{"compound": "CsCoC4O4", "space_group": "I-4", "method": "PET-OMat-S (machine-learned potential)", "volume [Å³/atom]": 20}
{"compound": "NbMoC2", "space_group": "P-62m", "method": "r2SCAN+D3(BJ)-ATM", "volume [Å³/atom]": 11}
{"compound": "FeRh4AuGa2", "space_group": "P4/mmm", "system": "under biaxial strain of +1.5% in the (001) plane", "method": "GGA-PBEsol", "volume [Å³/atom]": 14}
{"compound": "MoWCoNi2Si4", "space_group": "C2", "system": "under 8 GPa pressure", "method": "GGA-PBEsol", "volume [Å³/atom]": 13}
{"compound": "YRhZn4", "space_group": "F-43m", "method": "LDA", "volume [Å³/atom]": 14}
{"compound": "BaAuSn", "space_group": "P6_3/mmc", "method": "GGA-PBEsol", "volume [Å³/atom]": 31}
{"compound": "K2Fe2Si2O7", "space_group": "P-31m", "method": "PBE+U", "volume [Å³/atom]": 12}
{"compound": "Ti2Co5NiAl4", "space_group": "I4/mmm", "system": "+1% axial strain in the [001] direction", "method": "HISS", "remark": "doubtful: the cells may differ in a second way, such as a distortion that only some of them made, so their differences needn't come from the stated change", "volume [Å³/atom]": 12}
{"compound": "hexagonal La2O3", "space_group": "P-3m1", "method": "PET-OMat-S (machine-learned potential)", "volume [Å³/atom]": 17, "experiment": "La2O3 (Ia-3): volume 18.62 Å³/atom (diffraction)"}
{"compound": "silver(II) sulfate", "space_group": "I-4", "method": "rMS-RPBEl", "remark": "doubtful: it relaxed to a cell whose proportions differ from the given one's by over 8%", "volume [Å³/atom]": 16}
{"compound": "CrCu2", "space_group": "I4/mmm", "method": "HSE", "volume [Å³/atom]": 14}
{"compound": "nickel carbide", "space_group": "P6_322", "system": "under biaxial strain of +1.5% in the (10-10) plane", "method": "GGA-PBEsol", "volume [Å³/atom]": 10}
{"compound": "WV2C", "space_group": "Cmcm", "method": "GGA-PBEsol", "volume [Å³/atom]": 11}
{"compound": "BaPbPCl", "space_group": "R3m", "method": "PET-MAD-S 1.6 (machine-learned potential)", "volume [Å³/atom]": 33}
{"compound": "Pb3Cd2Se5", "space_group": "R-3m", "method": "MACE-MPA-0 (machine-learned potential)", "volume [Å³/atom]": 27}
{"compound": "rock-salt InP", "space_group": "Fm-3m", "system": "+2.4% uniaxial strain along [110]", "method": "HSE", "volume [Å³/atom]": 21, "experiment": "unstrained InP (F-43m): volume 25.27 Å³/atom (diffraction)"}
{"compound": "BaTiS4", "space_group": "C2/c", "system": "under biaxial strain of +2% in the (100) plane", "method": "MACE-MPA-0 (machine-learned potential)", "volume [Å³/atom]": 28}
{"compound": "VSnS3Se", "space_group": "Ima2", "system": "under biaxial strain of -1% in the (001) plane", "method": "r²SCAN", "volume [Å³/atom]": 22}
{"compound": "chalcopyrite AgAlSe2", "space_group": "I-42d", "system": "-0.5% uniaxial strain along [001]", "method": "WC", "volume [Å³/atom]": 24, "experiment": "unstrained AgAlSe2 (I-42d): volume 23.83 Å³/atom (diffraction)"}
{"compound": "ordered Mg0.4Hg0.6Te", "space_group": "I-4m2", "method": "r²SCAN", "volume [Å³/atom]": 35}
{"compound": "YCr2Si2", "space_group": "I4/mmm", "method": "r²SCAN", "volume [Å³/atom]": 17}
{"compound": "U2Ta", "space_group": "I4/mmm", "method": "optPBE-vdW", "volume [Å³/atom]": 20}
{"compound": "AgZr3C2", "space_group": "P6_3/mmc", "method": "GGA-PBEsol", "volume [Å³/atom]": 15}
{"compound": "ScGe2SbTe5", "space_group": "P3m1", "system": "at 2 GPa", "method": "LDA", "volume [Å³/atom]": 27}